PBEsol run on ScNbAs2 (space group P-6m2) (remark: doubtful) finished: C44 = 115.5 GPa, VRH Poisson's ratio = 0.291, longitudinal wave velocity of the polycrystalline aggregate = 5.640 km/s, S-wave velocity of the polycrystalline material = 3.064 km/s, elastic Debye temperature θ_D = 384.5 K
revPBE run on LuVIn (space group Fmm2, no. 42), (010) in-plane biaxial strain of +1.5% finished: density of states within about 0.4 eV of the Fermi energy = 0.633 states/eV per atom, largest single-site spin moment (m_max) = 2.700 μB
PET-OMat-S (machine-learned potential) run on SiGe5P8 (space group Pm) finished: minimum optical phonon frequency ω_min at the Γ point (imaginary modes negative) = -136.7 cm-1
LDA run on Ag4AuNiSn2 (space group P-4m2, no. 115) (remark: doubtful) finished: density of states at the Fermi energy = 0.353 states/eV per atom
PBE run on Cu2GaAlO4 (space group P-3m1, no. 164) (remark: doubtful) finished: harmonic mean of the directional hole effective masses = 4.285 m0
PET-OMAD-S (machine-learned potential) run on alpha-MoB2 (remark: without LO-TO splitting) finished: highest phonon wavenumber at q = 0 (without LO–TO splitting) = 851 cm-1
MACE-MPA-0 (machine-learned potential) run on Rh2S3 (space group R-3c, no. 167), under an applied pressure of 1.5 GPa finished: cell volume per atom = 16.7 Å3/atom [experiment: Rh2S3 (Pbcn) at ambient pressure: volume = 15.54 Å³/atom (diffraction)]
PET-OMat-S (machine-learned potential) run on W3AlC2 (space group P63/mmc) (remark: without LO-TO splitting) finished: highest phonon wavenumber at q = 0 (without LO–TO splitting) = 643 cm-1
SevenNet-0 (machine-learned potential) run on K6TaNbSe16 (space group C2, no. 5) finished: cell volume per atom = 31.9 Å3/atom
LAK run on Si5Ge4Sn (space group R3m, no. 160), under an applied pressure of 1 GPa (remark: doubtful: the gap is so narrow that the bands may be crossed or inverted) finished: calculated lowest direct bandgap = 0.306 eV
optB88-vdW run on Ta2NbSi6 (space group C222) finished: density of states within about 0.2 eV of the Fermi energy = 0.346 states/eV per atom
PBE+rVV10L run on NaInI2O6 (space group Pc, no. 7) (remark: doubtful: the cell's symmetry or starting geometry may have kept it from a lower structure) finished: harmonic mean of the directional hole effective masses = 1.104 m0
PBE run on In2ScAlN4 (space group Cm, no. 8) (remark: without LO-TO splitting) finished: highest phonon wavenumber at q = 0 (without LO–TO splitting) = 630 cm-1
SevenNet-l3i5 (machine-learned potential) run on HfNbNO3 (space group P21, no. 4) finished: cell volume per atom = 11.5 Å3/atom
r2SCAN run on sigma-phase Ta2Al, under an applied pressure of 10 GPa finished: cell volume per atom = 16.2 Å3/atom
PET-OMat-S (machine-learned potential) run on Al2TaCo3 (space group Cm) finished: compression modulus = 166 GPa
SevenNet-0 (machine-learned potential) run on LiAgF2 (space group R-3m, no. 166) finished: compression modulus = 46 GPa
PBEsol run on hexagonal La2O3 (space group P-3m1), -2.4% biaxial strain in the (0001) plane, other dimensions held finished: nearest-neighbor distance averaged over all atoms = 2.375 angstrom, smallest first-neighbour distance of lanthanum = 2.306 angstrom, longest La bond length in the first coordination shell = 2.649 angstrom
GW (G0W0@PBEsol) run on AuAlSe2 (space group Pmn21, no. 31), uniaxially strained by +2.4% along [100] (remark: doubtful: the k-points may have missed a band edge, or a crossing of bands) finished: calculated E_gap = 0.99 eV
RPBE run on Cr2CN (space group P-6m2, no. 187), uniaxially strained by -4.5% along [0001] finished: density of states within about 0.2 eV of the Fermi energy = 0.466 states/eV per atom
PBEsol run on GeHf2N4 (space group P21/m) finished: mean bond length between the Hf site and its 4 nearest neighbours = 2.052 angstrom
EAM (force field) run on CoNiCu (space group I4mm, no. 107), (100) in-plane biaxial strain of -1% finished: ΔE vs. the undeformed cell = 2.195 meV/atom, average in-plane stress (tensile positive) = -3.197 GPa
PBEsol run on Zr6VTe2 (space group P-62m, no. 189) finished: cell volume per atom = 20.9 Å3/atom
r2SCAN run on LuAlO3 (space group R-3c, no. 167) finished: minimum optical phonon frequency ω_min at the Γ point (imaginary modes negative) = -73.57 cm-1
PBEsol run on MgZn7O8 (space group Amm2, no. 38) finished: enthalpy of formation = -1.61 eV per atom
LDA run on HfMoC2 (space group R-3m, no. 166) finished: density of states within about 0.2 eV of the Fermi energy = 0.308 states/eV per atom, average v_F = 5.300 10⁵ m/s
PBEsol run on FeCoB (space group Ima2, no. 46), (001) in-plane biaxial strain of -0.75% finished: lattice parameter along the a axis = 4.118 angstrom, lattice parameter b = 4.938 angstrom, c lattice constant = 4.999 angstrom, theoretical density = 8.206 g/cm3, nearest-neighbor distance averaged over all atoms = 2.099 angstrom, smallest first-neighbour distance of iron = 2.126 angstrom
LDA run on Cs6OCl4 (space group R-3c, no. 167), (0001) in-plane biaxial strain of -2% finished: calculated E_gap = 1.91 eV
PET-OMat-S (machine-learned potential) run on Zn2SbBr (space group P3m1, no. 156) finished: cell volume per atom = 30.8 Å3/atom
PBEsol run on MgCdW2O8 (space group P2, no. 3) finished: cell volume per atom = 11.8 Å3/atom
MACE-MPA-0 (machine-learned potential) run on LuIn2N3 (space group Immm, no. 71) (remark: without LO-TO splitting) finished: highest phonon wavenumber at q = 0 (without LO–TO splitting) = 493 cm-1
optB88-vdW run on ZrTa7C8 (space group P2/m), at 7.5 GPa finished: calculated E_gap = 0.00 eV